{"formula": "(100) costibite cobalt sulfoantimonide surface", "sg": "Pmn21, no. 31", "case": "9.1 Å film", "xc": "DFT-LDA", "workfunction [eV]": 4.9}
{"formula": "nickel monoselenide", "sg": "P4/nmm, no. 129", "case": "two-dimensional crystal, 2 layers", "xc": "DFT-LDA", "workfunction [eV]": 4.8}
{"formula": "ordered AgBr0.25Cl0.75", "sg": "Pm-3m, no. 221", "xc": "DFT (PBE)", "Voigt–Reuss–Hill shear modulus [GPa]": 7.36, "E_Hill [GPa]": 20.84, "alloy formation enthalpy from the Fm-3m parent compounds AgBr and AgCl [meV atom⁻¹]": 3.434, "Poisson's ratio (Hill)": 0.416, "polycrystalline longitudinal elastic wave velocity vl [km/s]": 3.010, "isotropic aggregate VS [km/s]": 1.143}
{"formula": "Pt3Al", "sg": "P4/mbm", "case": "Pd substituting for Pt (site 1 of 3), 1 in 24", "xc": "MACE-MPA-0 (machine-learned potential)", "energy of substitution [eV]": 0.1}
{"formula": "SiGe2N4", "sg": "I-42d, no. 122", "xc": "PET-OMAD-S+D3(BJ) (machine-learned potential)", "formation enthalpy [eV/atom]": -0.6}
{"formula": "(11-20) AlCuCo surface", "sg": "P3m1, no. 156", "case": "5.3 Å film", "xc": "DFT (PBE)", "average distance from each atom to its closest neighbor [Å]": 2.405, "slab thickness d between the centres of the outermost atoms [Å]": 4.262, "shortest nearest-neighbor distance [Å]": 2.348}
{"formula": "(001) lead metagermanate surface", "sg": "C2/m, no. 12", "case": "13.4 Å film", "xc": "DFT-LDA", "ionization potential [eV]": 5.7}
{"formula": "MgZn3O4", "sg": "R3m", "case": "(11-20) surface, 6.4 Å film", "xc": "DFT (PBE)", "electron affinity [eV]": 4.0}
{"formula": "(0001) 4H hexagonal metallic silver surface", "case": "4.7 Å film", "xc": "WC", "remark": "doubtful: the k-mesh, or the interpolation on it, may be too coarse", "workfunction [eV]": 4.6, "measured": "Ag (Fm-3m): work function 4.52 eV"}
{"formula": "Ni2Fe3", "case": "film, in (001) orientation,, about 13 Å thick ({100} on the underlying tetragonal axes), with Co for the outermost Ni", "xc": "r²SCAN+rVV10", "total magnetic moment per atom [Bohr magnetons per atom]": 2.2}
{"formula": "MoSiC2", "sg": "P63mc, no. 186", "xc": "DFT (PBE)", "electronic DOS in a window of about ±0.4 eV centered on the Fermi energy [states/eV per atom]": 0.448}
{"formula": "chalcopyrite AgInSe2", "sg": "I-42d", "case": "(110) surface, 13.1 Å film", "xc": "optB86b-vdW", "ionization potential [eV]": 5.7}
{"formula": "MnP-type chromium(III) phosphide", "xc": "DFT-LDA", "remark": "doubtful: it includes the strain energy of another functional's geometry", "formation enthalpy [eV/atom]": -0.6, "measured": "formation enthalpy -0.643 eV per atom (give or take 0.044, at 298 K, by chemical transport)"}
{"formula": "ordered Zr0.25Ti0.75O2", "sg": "P2, no. 3", "case": "nitrogen replacing oxygen (site 3 of 4), 1 in 16", "xc": "LDA+U", "net μ_spin per cell [μ_B]": 1, "largest on-site spin moment [μ_B]": 0.628}
{"formula": "(10-10) wurtzite gallium mononitride surface", "sg": "P63mc, no. 186", "case": "13.8 Å film", "xc": "HSE06@PBE", "calculated direct gap Eg,dir [eV]": 2.876, "measured": "bulk GaN (wurtzite, P63mc): band gap 3.44 eV (300 K)"}
{"formula": "(110) mercury(II) telluride surface", "sg": "F-43m, no. 216", "case": "11.5 Å film", "xc": "DFT-LDA", "ionization potential [eV]": 5.1, "measured": "HgTe (F-43m): ionisation energy 5.5 eV (photoelectric threshold)"}
{"formula": "MoW2Si6", "sg": "C2/m, no. 12", "xc": "DFT (PBE)", "formation enthalpy [eV/atom]": -0.4}
{"formula": "Zn8La4C4As3P", "sg": "I4mm", "xc": "MACE-MPA-0 (machine-learned potential)", "formation enthalpy [eV/atom]": -0.2}
{"formula": "ordered Hf0.5Zr0.5O2", "sg": "Pc, no. 7", "xc": "SevenNet-l3i5+D3(BJ) (machine-learned potential)", "formation enthalpy [eV/atom]": -3.5}
{"formula": "(10-10) V3Ta2Si surface", "sg": "P63/mmc, no. 194", "case": "8.4 Å film", "xc": "DFT (PBEsol)", "electronic DOS in a window of about ±0.2 eV centered on the Fermi energy [states/eV per atom]": 1.056}
{"formula": "NbTaTi2O8", "sg": "Pm, no. 6", "xc": "SevenNet-l3i5 (machine-learned potential)", "compression modulus [GPa]": 179}
{"formula": "platinum digermanide", "sg": "Pnnm, no. 58", "case": "bismuth replacing germanium, 1 in 16", "xc": "DFT (PBEsol)", "electronic DOS in a window of about ±0.4 eV centered on the Fermi energy [states/eV per atom]": 0.347}
{"formula": "δ-WN", "sg": "P-6m2", "case": "(11-20) surface, 8.5 Å film", "xc": "rev-vdW-DF2", "remark": "doubtful: it includes the strain energy of another functional's geometry", "surface energy per unit area [J/m²]": 2.1}
{"formula": "Mn2CaSb2", "sg": "P-3m1, no. 164", "case": "neutral missing antimony atom, under -2.4% of biaxial strain in the (0001) plane (on the ordered crystal's own axes), 30-atom cell", "xc": "DFT-LDA", "remark": "doubtful", "electronic DOS in a window of about ±0.4 eV centered on the Fermi energy [states/eV per atom]": 0.510, "spin polarisation of the electronic states near the Fermi level [%]": 2.12}
{"formula": "(11-20) cadmium germanium nitride surface", "sg": "R3m, no. 160", "case": "8.4 Å film", "xc": "DFT (PBE)", "calculated VBM–CBM gap [eV]": 0.2}
{"formula": "AlIn5Sb6", "sg": "P1, no. 1", "case": "zinc replacing indium (site 1 of 5), 1 in 10", "xc": "LAK", "remark": "doubtful: it includes the strain energy of another functional's geometry", "energy of substitution [eV]": 0.7}
{"formula": "(010) AlInPAs surface", "sg": "Pm, no. 6", "case": "10.2 Å film", "xc": "DFT (PBE)", "ionization potential [eV]": 5.1}
{"formula": "MoHfN2O2", "sg": "C2/m, no. 12", "xc": "DFT (PBEsol)", "remark": "doubtful", "average high-frequency dielectric constant": 8.403, "directionally averaged long-wavelength refractive index": 2.899}
{"formula": "silver metaantimonate", "sg": "R-3c, no. 167", "xc": "DFT (PBE)", "volumetric mass density [g/cm3]": 7.394, "average distance from each atom to its closest neighbor [Å]": 2.095, "a-axis length [Å]": 5.593, "average nearest-neighbor distance around Sb (CN = 6) [Å]": 2.042}
{"formula": "rutile GeO2", "sg": "P42/mnm", "case": "neutral Ge vacancy, 24-atom cell", "xc": "DFT (PBEsol)", "remark": "doubtful: the moment doesn't fit the electron count, so bands are partly filled on this k-mesh", "net μ_spin per cell [μ_B]": 3.664, "largest on-site spin moment [μ_B]": 0.501}
{"formula": "TaMoCo6", "sg": "P-6m2", "case": "neutral Co vacancy (site 2 of 2), 24-atom cell", "xc": "DFT (r2SCAN)", "electronic DOS in a window of about ±0.4 eV centered on the Fermi energy [states/eV per atom]": 0.892}
{"formula": "Ge7C", "sg": "P-43m, no. 215", "xc": "DFT (PBE)", "volumetric mass density [g/cm3]": 5.250, "average distance from each atom to its closest neighbor [Å]": 2.256, "a-axis length [Å]": 5.481, "average nearest-neighbor distance around C (CN = 4) [Å]": 2.131, "average nearest-neighbor distance around Ge (CN = 4) [Å]": 2.417}